Computed values

Within GGA-PBE, BaSrHfTiO6 (I-4, No. 82) is found to have a formation energy per atom of -3.2 eV/atom.

Within GGA-PBE, rock-salt TaC (Fm-3m) is found to have a formation energy per atom of -0.7 eV/atom. In experiments on TaC (Fm-3m), the formation enthalpy is -144.1 kJ/mol (compiled thermochemical value).

ScCu2AlO4 (P-3m1) was studied in AM05 (remark: doubtful: it includes the strain energy of another functional's geometry), where its formation energy per atom equals -2.1 eV/atom.

Within MACE-MPA-0+D3(BJ) (machine-learned potential), BiSbSeTe2 (P21/m, No. 11) is found to have a formation energy per atom of -0.3 eV/atom.

Within SevenNet-0 (machine-learned potential), CsKH2F4 (I422, No. 97) is found to have a formation energy per atom of -2.3 eV/atom.

Within LAK, La2Pd4AsP3 (Amm2, No. 38) (remark: doubtful: it includes the strain energy of another functional's geometry) is found to have a formation energy per atom of -0.9 eV/atom.

NaBiS2 (R-3m, No. 166) was studied in GGA-PBEsol, where its formation energy per atom equals -0.8 eV/atom.

Within rev-vdW-DF2, ordered GeSe0.5S0.5 (Pmc21, No. 26) is found to have a formation energy per atom of -0.3 eV/atom.

Hf2TiS3Se3 (P3m1, No. 156) was studied in MACE-MPA-0+D3(BJ) (machine-learned potential), where its formation energy per atom equals -1.4 eV/atom.

ZnGaAlO4 (Imma, No. 74) was studied in DFT-LDA, where its formation energy per atom equals -2.5 eV/atom.

HfTiN2Cl2 (P21/m, No. 11) was studied in PET-MAD-S 1.6+D3(BJ) (machine-learned potential), where its formation energy per atom equals -2.0 eV/atom.

Within GGA-PBEsol, ordered Ga0.25Al0.75N (P3m1, No. 156) (remark: doubtful: it includes the strain energy of another functional's geometry) is found to have a formation energy per atom of -1.2 eV/atom.

Within GGA-PBEsol, Al4AsP3 (P-43m) is found to have a formation energy per atom of -0.5 eV/atom.

ordered PtGe0.5Si0.5 (Pmn21, No. 31) was studied in GGA-PBEsol, where its formation energy per atom equals -0.6 eV/atom.

Within r²SCAN, Ta8C5 (R-3m) (remark: doubtful: it includes the strain energy of another functional's geometry) is found to have a formation energy per atom of -0.7 eV/atom.

Within MACE-MPA-0 (machine-learned potential), In2GaAlAsN3 (Pm, No. 6) is found to have a formation energy per atom of -0.3 eV/atom.

Na3In (I4/mmm, No. 139) was studied in DFT-LDA (remark: doubtful: it includes the strain energy of another functional's geometry), where its formation energy per atom equals -0.1 eV/atom.

Within DFT-LDA, ordered Ge0.75Si0.25 (R3m, No. 160) (remark: doubtful: it includes the strain energy of another functional's geometry) is found to have a formation energy per atom of 0.0 eV/atom.

Within rev-vdW-DF2, CdHgZn3S5 (R3m, No. 160) (remark: doubtful: it includes the strain energy of another functional's geometry) is found to have a formation energy per atom of -0.7 eV/atom.

Within PBE+D3, an ultrathin sheet of ordered InSe0.5S0.5 (R3m, No. 160) (1L) (remark: doubtful: it includes the strain energy of another functional's geometry) is found to have a formation energy per atom of -0.5 eV/atom.

Within r2SCAN+rVV10, Mg4Cd4S4TeSe3 (Imm2) (remark: doubtful: it includes the strain energy of another functional's geometry) is found to have a formation energy per atom of -1.1 eV/atom.

Within r²SCAN, ZnCdRh4O8 (F-43m) (remark: doubtful: it includes the strain energy of another functional's geometry) is found to have a formation energy per atom of -1.1 eV/atom.

Within SevenNet-l3i5 (machine-learned potential), Zn4HfZr3O12 (R3, No. 146) is found to have a formation energy per atom of -2.5 eV/atom.

β-Nb2N (P-31m) was studied in PET-MAD-S 1.6 (machine-learned potential), where its formation energy per atom equals -1.0 eV/atom. Experimentally, it has a formation enthalpy of -255.6 kJ/mol (298.15 K, combustion bomb calorimetry).

Cd2MgZnSe4 (Pm, No. 6) was studied in GGA-PBEsol, where its formation energy per atom equals -0.7 eV/atom.

An ultrathin sheet of PbSeO3 was studied in r²SCAN, where its formation energy per atom equals -1.0 eV/atom.

Within RPBE, TaMoIr2Si2 (Pmc21, No. 26) (remark: doubtful: it includes the strain energy of another functional's geometry) is found to have a formation energy per atom of -0.6 eV/atom.

MgZnSnO4 (Imma) was studied in PW91, where its formation energy per atom equals -1.9 eV/atom.

ordered Sn0.5Ge0.5O2 (Pmn21, No. 31) was studied in MACE-MPA-0 (machine-learned potential), where its formation energy per atom equals -1.8 eV/atom.

rutile MoO2 was studied in GGA-PBE (remark: doubtful: it includes the strain energy of another functional's geometry), where its formation energy per atom equals -1.8 eV/atom. As measured, MoO2 (P42/mnm) has a formation enthalpy of -130 kcal/mol (tetragonal, TiO2 type, 298 K).

Within r2SCAN+D3(BJ), NbW2ReS8 (Pmm2, No. 25) is found to have a formation energy per atom of -0.9 eV/atom.

Within DFT-LDA, CaMgSiCO6 (R3, No. 146) is found to have a formation energy per atom of -2.6 eV/atom.